{"formula": "Rb2I2Cl11F", "sg": "P1, #1", "case": "close pair", "xc": "HSE06 hybrid DFT", "remark": "doubtful: the cells may differ in a second way, such as a distortion that only some of them made, so their differences needn't come from the stated change", "theoretical largest spacing between adjacent energy levels near the Fermi level [eV]": 2.506, "theoretical energy gap between occupied and unoccupied states [eV]": 2.506}
{"formula": "Y2CuSe", "sg": "P2_1/m, #11", "case": "V(Y) (q = 0) (7-fold site), 32-atom cell, from the pure elements", "xc": "GGA-PBEsol", "ΔEf [eV]": 3.0}
{"formula": "Ca2MnI6", "case": "Te substituting for I in a sheet, 1 in 24", "xc": "vdW-DF-C09", "total magnetic moment per cell [μB]": 19, "maximum spin magnetic moment on a single atom [μB]": 4.608}
{"formula": "BaMgS2(001) slab", "sg": "Pnma, #62", "case": "6.9 Å film", "xc": "GGA-PBEsol", "theoretical energy band gap [eV]": 2.2}
{"formula": "Cu4Al7NiO16", "sg": "Cmm2", "case": "close pair", "xc": "GGA-PBEsol", "remark": "doubtful: the cells may differ in a second way, such as a distortion that only some of them made, so their differences needn't come from the stated change", "defect pairing energy (negative when pairing is favourable) [eV]": 0.011}
{"formula": "rhombohedral perovskite LaAlO3", "xc": "GGA-PBEsol", "theoretical largest spacing between adjacent energy levels near the Fermi level [eV]": 3.941, "theoretical energy gap between occupied and unoccupied states [eV]": 3.941, "experiment": "band gap 5.6 eV (single crystal, optical measurement)"}
{"formula": "SrMg5In2", "sg": "Immm", "case": "neutral Mg-on-In antisite, 24-atom cell", "xc": "r²SCAN+D3(BJ)", "electronic density of states near the Fermi level (within about 0.4 eV) [states/eV per atom]": 0.379}
{"formula": "CoPtPdNi", "sg": "I-4m2", "case": "(100) surface, 5.6 Å film", "xc": "BLYP", "remark": "doubtful", "spin polarization P close to the Fermi level [%]": -69.29}